{"compound": "AuLiH2S2", "space_group": "Pm, No. 6", "system": "under 12 GPa pressure", "method": "DFT-PBEsol", "electron effective mass [electron masses]": 0.35}
{"compound": "RbPtF6", "space_group": "R-3m", "method": "SevenNet-l3i5 (machine-learned potential)", "bulk modulus [GPa]": 14}
{"compound": "vysotskite (PdS)", "space_group": "P42/m", "system": "-1.2% uniaxial strain along [100]", "method": "DFT-PBEsol", "volume [Å³ per atom]": 16.8, "lab value": "unstrained PdS (P42/m): volume = 17.08 Å³/atom (diffraction)"}
{"compound": "Ca2Pd2GaSn3", "space_group": "Cm", "system": "at 0.5 GPa", "method": "DFT-r2SCAN", "density of states within about 0.2 eV of the Fermi level [states/eV per atom]": 0.341}
{"compound": "SiO2", "space_group": "P21/c", "system": "-1% biaxial strain in the (001) plane", "method": "DFT-PBEsol", "mean electronic relative permittivity": 2.148, "long-wavelength refractive index (mean over directions)": 1.466, "lab value": "unstrained SiO2 (amorphous): refractive index = 1.46 (glass); unstrained SiO2 (α-quartz, P3121): electronic permittivity = 2.4"}
{"compound": "Zr4As3O", "space_group": "Cmmm", "method": "DFT-r2SCAN", "volume [Å³ per atom]": 18.4}
{"compound": "GaIn2P2As", "space_group": "Cm, No. 8", "method": "MACE-MPA-0 (machine-learned potential)", "lowest optical phonon at the zone centre (negative if imaginary) [cm⁻¹]": 67.35}
{"compound": "KLuTe2", "space_group": "P63/mmc", "method": "DFT-r2SCAN", "formation energy [eV per atom]": -1.58}